Computed values

Compound; Symmetry; Case; Theory; Remark; Result; measured
tetragonal MgCdS₂; No. 115; -; PBEsol; -; average volume per atom 23.6 Å^3/atom; -
CeFeGe3; I4mm; at 2.5 GPa; LDA; doubtful: the average over energy may be far from the value at the Fermi level itself, and can even change the other way; DOS near EF (about ±0.2 eV) 1.002 states/eV per atom; -
Zn4S2SeTe; Pm; -; Stillinger-Weber (force field); -; average volume per atom 22.9 Å^3/atom; -
trigonal Cu₃PtNi₂; No. 156; -; PBEsol; -; "polycrystalline shear wave velocity 2.653 km/s; Debye temperature derived from elastic moduli 387.9 K"; -
tetragonal CaCuTeF; No. 129; ε_biax = +1.5% in the (001) plane; PBEsol+SOC; -; lowest optical phonon frequency at Γ (imaginary shown as negative) 28.06 cm^-1; -
orthorhombic YRh₂Ga₂; No. 69; -; PBEsol+DMFT; -; "maximum dynamically screened moment of a d shell in the paramagnetic state 0.025 Bohr magnetons; largest instantaneous d-shell magnetic moment 1.183 Bohr magnetons; ratio of the quasiparticle effective mass to the band mass 1.037"; -
Gd2S3-type scandium(III) oxide; No. 62; -; MACE-MPA-0 (machine-learned potential); -; average volume per atom 10.7 Å^3/atom; Sc2O3 (Ia-3): volume 11.92 Å³/atom (diffraction)
tetragonal PtNiCu₂; No. 119; -; r2SCAN+rVV10; -; average volume per atom 12.1 Å^3/atom; -
tetragonal LaW₂Ge₂C; No. 123; -; r2SCAN; -; average volume per atom 17.0 Å^3/atom; -
tetragonal Mg₂GeO₄ (magnesium orthogermanate); No. 122; -; AM05; doubtful; harmonic mean of the directional hole effective masses 3.256 m_0; -
ThCr2Si2-type SrCo₂Si₂; -; -; PBEsol; -; average volume per atom 15.9 Å^3/atom; -
rhombohedral CAl₄Cl₆O; No. 160; -; r2SCAN+D3(BJ)-ATM; -; E_f -1.08 eV per atom; -
Sr2BiSbO6; R-3; at 8 GPa; r2SCAN; -; static εr 24.5; -
Lu2AuO2; I4/mmm; -; HSE06; -; DOS near EF (about ±0.2 eV) 0.133 states/eV per atom; -
Cd2ZnSeTe2; Cm; -; Stillinger-Weber (force field); without LO-TO splitting; highest phonon wavenumber at q = 0 (without LO–TO splitting) 293 cm^-1; -
trigonal MgZn₅S₆; No. 156; -; r2SCAN; -; calculated bandgap energy 2.84 eV; -
hexagonal Zr₄SiC₂P; No. 187; -; PBEsol; -; "DOS near EF (about ±0.2 eV) 0.356 states/eV per atom; Hill shear modulus 110.3 GPa; E_Hill 272.3 GPa; elastic modulus C11 288.0 GPa; elastic modulus C12 91.99 GPa; elastic modulus C13 118.6 GPa"; -
monoclinic KAgZn₃O₄; No. 8; -; PBEsol; -; lowest optical phonon frequency at Γ (imaginary shown as negative) -73.38 cm^-1; -
orthorhombic CdHg₂Te₃; No. 36; -; Stillinger-Weber (force field); -; average volume per atom 33.8 Å^3/atom; -
tetragonal LiCu₂BiS₄; No. 121; -; WC; -; "DOS near EF (about ±0.4 eV) 0.553 states/eV per atom; highest Γ-point phonon frequency of the simulation cell 448.3 cm^-1; mixing energy relative to Cu₃BiS₄ and Li₃BiS₄ in the I-42m structure 4.919 meV per atom"; -
cubic MgScPdIn; No. 216; -; HSE06; -; "elastic modulus C44 51.16 GPa; isotropic Poisson ratio (VRH) 0.346"; -
rhombohedral InTe (indium(II) telluride); No. 166; ε_biax = -0.8% in the (0001) plane; optB88-vdW; -; calculated smallest valence-to-conduction band gap at the same k-point 0.328 eV; unstrained InTe (tetragonal TlSe-type, I4/mcm): band gap 0.4 eV (77 K, scanning tunnelling spectroscopy)
tetragonal Ti₃NbPdPt; No. 139; -; r2SCAN; -; E_f -0.54 eV per atom; -
tetragonal ScZrRh₂; No. 123; -; r2SCAN+rVV10; -; calculated bandgap energy 0.00 eV; -
CrAl4; Im-3m; -; PBEsol+DMFT; -; "maximum dynamically screened moment of a d shell in the paramagnetic state 0.053 Bohr magnetons; largest instantaneous d-shell magnetic moment 1.894 Bohr magnetons; ratio of the quasiparticle effective mass to the band mass 1.184"; -
SnSi3Ge6; Cm; at 8 GPa; HSE06; -; "maximum distance from Si to its first-shell neighbors 2.513 Å; change in cell volume -8.378 %"; -
β-cristobalite silicon dioxide; No. 122; [110]–[001] shear strain: +1.2%; PET-OMat-S (machine-learned potential); -; "total energy per atom referenced to zero strain 0.266 meV per atom; shear stress 0.411 GPa"; -
rhombohedral HgMg₃TeSe₃; No. 160; -; LAK; doubtful; harmonic mean of the directional hole effective masses 0.410 m_0; -
tetragonal H₄NI; -; -; DD-r2SCANH; -; calculated bandgap energy 6.16 eV; -
trigonal TaWN; No. 157; -; MACE-MPA-0 (machine-learned potential); -; E_f -0.53 eV per atom; -
orthorhombic CaCu₂O₃; No. 59; -; BEEF-vdW; -; average volume per atom 13.0 Å^3/atom; -
La2CuLiSi2; Amm2; -; LDA; -; calculated bandgap energy 0.00 eV; -